| formula | symmetry | system | method | remark | volume [Å³ per atom] | lab value |
|---|---|---|---|---|---|---|
| GeSb2S4 | I-4m2, No. 119 | - | rev-vdW-DF2 | - | 23.2 | - |
| RhCsS2 | R3m, No. 160 | - | DFT-PBEsol | - | 21.7 | - |
| PtBaSi3 | I4mm, No. 107 | biaxial ε∥ = -3%, (001) plane | PET-OMAD-S (machine-learned potential) | - | 18.6 | - |
| Cu2CdGeS2Te2 | Ama2 | - | DFT-PBEsol | - | 23.5 | - |
| Sc2CI2 | P-3m1, No. 164 | - | rev-vdW-DF2 | - | 22.9 | - |
| Ga4Rh4La3 | Immm, No. 71 | - | PET-OMAD-S (machine-learned potential) | doubtful: it relaxed to a cell whose proportions differ from the given one's by over 8% | 20.0 | - |
| Al4Rh4Ir4CdLi3 | P-43m, No. 215 | - | SevenNet-0 (machine-learned potential) | - | 13.7 | - |
| Al2LaSi2 | P4/mmm | - | AM05 | - | 18.9 | - |
| Cu2AgPS4 | I-42m, No. 121 | - | MACE-MPA-0 (machine-learned potential) | - | 18.9 | - |
| Ta2SrO6 | P-31m, No. 162 | - | DFT-PBEsol | - | 14.3 | Ta2SrO6 (Pnma): volume 13.12 Å³/atom (diffraction) |
| Ga2Mo | P6_222, No. 180 | biaxial ε∥ = +1.5%, (0001) plane | DFT-PBEsol | - | 17.9 | - |
| PtNi2Ti | P4/mmm, No. 123 | biaxial ε∥ = -1.5%, (001) plane | DFT-PBEsol | - | 12.3 | - |